First-principles data

Crystal, Space group, System, Method, Remark, Highest phonon wavenumber at q = 0 (without LO–TO splitting) [cm^-1], experimental value
SiP, R3m, on the lattice of GeP, r2SCAN+rVV10, without LO-TO splitting, 525, unstrained SiP (Cmc21): highest zone-centre phonon = 554 cm⁻¹ (polarised Raman)
IrPd3Al4, P4/mmm, -, MACE-MPA-0 (machine-learned potential), without LO-TO splitting, 347, -